First-principles data

formula  symmetry  case  functional  remark  result  experiment
CrSi2-type TaGe<sub>2</sub>(11-20) surface  -  film thickness 9.1 Å  LDA  doubtful: it includes the strain energy of another functional's geometry  surface energy 1.78 J/m2  -
BaPtN  P4<sub>2</sub>/mmc  Pb at the Pt position, 1 in every 8 substituted  HSE06  -  substitution energy 3.37 eV  -
Pt5NiAl9  P3m1  neutral Al vacancy (site 8 of 9), 45-atom cell, from the pure elements  optB86b-vdW  doubtful: it includes the strain energy of another functional's geometry  defect formation energy 2.69 eV  -
In<sub>7</sub>P<sub>3</sub>As<sub>4</sub>  Imm2  neutral P-on-As antisite (site 2 of 2), 28 atoms per supercell, pure elements as reference  PET-OMAD-S (machine-learned potential)  -  defect formation energy -0.01 eV  -
SrHfO<sub>3</sub>  Cmcm  -  r²SCAN  -  energy of formation -3.50 eV/atom  SrHfO3 (Pnma): formation enthalpy = -426.26 kcal/mol (298 K)
HfNi<sub>7</sub>As<sub>2</sub>(100) surface  I4/mmm  film thickness 5.6 Å  r²SCAN  -  surface energy 1.81 J/m2  -
BeHgZn2S4  R3m  -  MACE-MPA-0 (machine-learned potential)  -  lowest optical phonon at the zone centre (negative if imaginary) 33.97 cm⁻¹  -
ilmenite-type CdSnO<sub>3</sub>  -  Gd at the Cd position, 1 in every 8 substituted  HSE06  -  calculated widest gap near the Fermi level 2.709 eV; calculated gap between filled and empty levels 0.000 eV  undoped CdSnO3 (ilmenite, R-3): band gap = 3.07 eV
BaNiO2  Cmcm  (100) facet, 5.6 Å film  r2SCAN+rVV10  -  surface energy 1.27 J/m2  -
YScIrNi(110) surface  F-43m  film thickness 6.9 Å  r²SCAN  -  mean distance to the nearest neighbour 2.752 Å; distance between the film's outermost nuclei 4.994 Å; shortest distance between two atoms 2.637 Å  -
Sr<sub>2</sub>NiGe<sub>2</sub>(010) surface  C2/m  film thickness 4.3 Å  PBEsol  -  density of states within about 0.2 eV of the Fermi level 0.775 states/eV per atom  -
monoclinic Na<sub>3</sub>ScF<sub>6</sub>(001) surface  -  film thickness 12.2 Å  HSE06  -  electron affinity 0.85 eV  -
Fe<sub>8</sub>N  I4/mmm  -  HSE06  -  net moment 2.42 μB/atom  saturation moment per atom = 2.58 μB (α'', body-centred tetragonal, per Fe atom)
CuWO<sub>3</sub>F<sub>2</sub>  P2<sub>1</sub>/m  Ni at the Cu position, 1 in every 4 substituted  PBEsol  -  substitution energy -0.05 eV  -
HfRuCoAl  F-43m  Ga substituting for Al, 1 in 8  LDA  -  density of states within about 0.4 eV of the Fermi level 0.268 states/eV per atom  -
MoWCrPdN  Pmmm  -  OFR2  doubtful: it includes the strain energy of another functional's geometry  energy of mixing from Mo2CrPdN and W2CrPdN in the P4/mmm structure -1.126 meV/atom  -
clinopyroxene MgGeO3  C2/c  Mo substituting for Ge, 1 in 8  r²SCAN  doubtful: two programs disagree under PBEsol  largest spin moment on one atom 1.028 μB  -
MoRh<sub>2</sub>Zn  P4/mmm  neutral Rh-on-Zn antisite, 32-atom simulation cell  PBEsol  -  mean outward shift of the defect site's first shell of neighbours -0.014 Å; largest shift of a host atom 0.066 Å  -
LaRhSn2  R-3m  -  PBEsol  -  density of states within about 0.4 eV of the Fermi level 0.516 states/eV per atom  -
Co<sub>2</sub>PdNi<sub>2</sub>(10-11) surface  R-3m  film thickness 6.6 Å  r2SCAN+rVV10  -  work function 4.69 eV  -
RbAuTe  P63/mmc  Sb substituting for Te, 1 in 8  MACE-MPA-0+D3(BJ) (machine-learned potential)  -  substitution energy 0.83 eV  -
BaZn<sub>2</sub>Bi<sub>2</sub>(10-11) surface  P-3m1  film thickness 7.2 Å  HSE06  -  electron affinity 3.31 eV  -
Au<sub>3</sub>Sn<sub>2</sub>Bi(010) surface  P2<sub>1</sub>/m  film thickness 4.2 Å  WC  -  density of states within about 0.2 eV of the Fermi level 0.405 states/eV per atom  -
Mg<sub>3</sub>ZnS<sub>3</sub>Te  Pm  -  HSEsol  -  calculated band gap 2.85 eV  -
HfOsAs  P31m  neutral Hf vacancy, 27 atoms per supercell, pure elements as reference  AM05  doubtful: it includes the strain energy of another functional's geometry  defect formation energy 1.88 eV  -
Pb<sub>2</sub>HfTiO<sub>6</sub>  Cm  neutral Pb vacancy (site 2 of 2), 30 atoms per supercell, pure elements as reference  rSCAN  doubtful: it includes the strain energy of another functional's geometry  defect formation energy 5.19 eV  -
CsTiO6I  P312  (11-20) surface, 5.2 Å film  HISS+SOC  -  calculated band gap 5.08 eV  -
AmSb  R-3m  -  HSE06  -  density of states within about 0.4 eV of the Fermi level 0.784 states/eV per atom; largest spin moment on one atom 6.426 μB  -
orthorhombic Cu<sub>3</sub>AsS<sub>4</sub>  -  Mg at the As position, 12.5% Mg doping  HSE06  -  calculated widest gap near the Fermi level 0.881 eV; calculated gap between filled and empty levels 0.000 eV  undoped Cu3AsS4 (Pmn21): band gap = 1.24 eV
LaZrPd<sub>2</sub>Sb<sub>2</sub>  -  slab cut parallel to the (11-20) plane, ~9 Å thick, indexed on the ordered crystal's axes, outermost La replaced by Lu  HSE12  -  calculated band gap 0.00 eV  -
Ta2Nb5MoAsP7  Cm  middle pair  HSE06  -  calculated gap between filled and empty levels 0.000 eV  -
Ba<sub>2</sub>PtAl<sub>2</sub>  R-3m  -  PET-OMAD-S (machine-learned potential)  without LO-TO splitting  top optical phonon 326 cm-1  -